Calculated properties

chalcopyrite ZnSiAs₂ by GGA-PBEsol -> calculated largest gap near E_F 1.032 eV, calculated electronic gap between occupied and empty levels 1.032 eV; vs experimental value: band gap = 1.7 eV
KBPO₄F (No. 9), neutral F vacancy defect (Vac_F), 48 atoms/cell by HSE -> calculated largest gap near E_F 4.038 eV, calculated electronic gap between occupied and empty levels 2.978 eV, total spin magnetic moment of the cell 1 μB, maximum site-projected spin moment 0.188 μB
Bi₃SbSeTe₅ (No. 8), neutral Bi vacancy defect (Vac_Bi) (site 2 of 3), 30 atoms/cell by HSE06+D3(BJ) (remark: doubtful: the moment doesn't fit the electron count, so bands are partly filled on this k-mesh) -> calculated largest gap near E_F 0.477 eV, calculated electronic gap between occupied and empty levels 0.000 eV, total spin magnetic moment of the cell 2.5 μB, maximum site-projected spin moment 0.284 μB
3C-SiC (No. 216), Si-site vanadium, x_V = 12.5% by HSE (remark: doubtful) -> calculated largest gap near E_F 1.243 eV; vs experimental value: undoped SiC (3C, F-43m): band gap = 2.36 eV (approximate)